Calculated properties

vdW-DF2 run on inverse spinel nickel ferrite (Imma) finished: atomic volume = 11.0 A^3/atom
vdW-DF-cx run on CsSbS2 (P21/c) finished: atomic volume = 31.5 A^3/atom [experiment: volume 32.64 Å³/atom (diffraction)]
DFT-PBEsol run on cubic sodium chlorate finished: atomic volume = 14.2 A^3/atom [experiment: volume 14.12 Å³/atom (diffraction)]
DFT-HSE06 run on Tl4CdI6 (P4/mnc) finished: atomic volume = 40.1 A^3/atom [experiment: volume 37.20 Å³/atom (293 K, diffraction)]
DFT-r2SCAN run on rock-salt rubidium hydride finished: atomic volume = 27.1 A^3/atom [experiment: volume 27.50 Å³/atom (diffraction)]
vdW-DF3-opt2 run on wurtz-stannite Li2CdGeS4 finished: atomic volume = 21.1 A^3/atom [experiment: volume 21.10 Å³/atom (296 K, diffraction)]
BEEF-vdW run on sodium indate (NaInO2) (R-3m) finished: atomic volume = 13.0 A^3/atom
DFT-PBE run on fcc gold finished: atomic volume = 18.0 A^3/atom [experiment: volume 16.96 Å³/atom (diffraction)]
optB88-vdW run on LiCAF (LiCaAlF6) (P-31c) finished: atomic volume = 11.7 A^3/atom [experiment: volume 11.63 Å³/atom (diffraction)]
DFT (LDA) run on YbTe (Fm-3m) finished: atomic volume = 28.0 A^3/atom [experiment: volume 32.31 Å³/atom (diffraction)]
HSE06+D3 run on EuGe2-type strontium digermanide finished: atomic volume = 24.1 A^3/atom [experiment: volume 25.11 Å³/atom (diffraction)]
vdW-DF-cx run on LaCuOTe (P4/nmm) finished: atomic volume = 19.7 A^3/atom